DFT results

- Al2GeTe (I-42d): HSE06 computed widest DOS gap near the Fermi level EF 1.661 eV, computed HOMO-LUMO energy gap ΔEHL 1.661 eV
- wurtzite-derived magnesium germanium nitride, Au incorporated on the Mg sublattice (Au_Mg), 1 in 8: PBEsol+D3 computed widest DOS gap near the Fermi level EF 1.440 eV, computed HOMO-LUMO energy gap ΔEHL 0.000 eV; vs lab value: MgGeN2 (Pna21): band gap = 4.28 eV (film, optical transmittance)
- Au1 Hf1 In1 (F-43m), Ag incorporated on the Au sublattice (Ag_Au), 1 in 16: r2SCAN+D3(BJ)-ATM computed widest DOS gap near the Fermi level EF 0.451 eV, computed HOMO-LUMO energy gap ΔEHL 0.451 eV
- calcium titanate-type magnesium aluminium oxide, Hg incorporated on the Al sublattice (Hg_Al), 1 in 12: DD-PBE0 computed widest DOS gap near the Fermi level EF 4.085 eV, computed HOMO-LUMO energy gap ΔEHL 2.515 eV, net magnetic moment of the simulation cell (spin only) 1 μB, largest atomic spin magnetic moment 0.271 μB
- B3 Ca4 Li1 N6 (Im-3m): HSE06 computed widest DOS gap near the Fermi level EF 3.343 eV, computed HOMO-LUMO energy gap ΔEHL 3.343 eV
- In1 N8 Sc5 Y2 (R3m): HSE06 computed widest DOS gap near the Fermi level EF 1.184 eV, computed HOMO-LUMO energy gap ΔEHL 1.184 eV
- MgSn4Te5 (C2/m), neutral Te vacancy (site 1 of 3), 30-atom cell: HSE06 computed widest DOS gap near the Fermi level EF 0.239 eV, computed HOMO-LUMO energy gap ΔEHL 0.239 eV
- Cu4 Se7 Si2 Te1 Zn2 (P1), close pair: r2SCANh (remark: doubtful: the cells may differ in a second way, such as a distortion that only some of them made, so their differences needn't come from the stated change) computed widest DOS gap near the Fermi level EF 1.440 eV, computed HOMO-LUMO energy gap ΔEHL 1.440 eV
- Mg1 Se2 Zn1 (Cm), neutral Mg antisite on the Zn site (Mg_Zn) (site 2 of 3), 24-atom cell: DD-r2SCANH computed widest DOS gap near the Fermi level EF 3.592 eV, computed HOMO-LUMO energy gap ΔEHL 3.592 eV
- alpha-divanadium pentoxide, Sb incorporated on the vanadium sublattice (Sb_V), 1 in 8: HSE06 computed widest DOS gap near the Fermi level EF 2.792 eV, computed HOMO-LUMO energy gap ΔEHL 2.792 eV; vs lab value: undoped V2O5 (Pmmn): optical gap = 2.31 eV (powder, diffuse reflectance)
- Mo1 Nb1 S6 V1, neutral S vacancy defect (Va_S) (next to 2 Mo and 1 V) in a sheet, 27-atom cell: HSE06 computed widest DOS gap near the Fermi level EF 0.477 eV, computed HOMO-LUMO energy gap ΔEHL 0.216 eV
- Al1 As6 Ga3 In2 (P2), neutral As vacancy defect (Vac_As) (next to 2 Ga and 2 In), 24-atom cell: HSEsol computed widest DOS gap near the Fermi level EF 0.820 eV, computed HOMO-LUMO energy gap ΔEHL 0.000 eV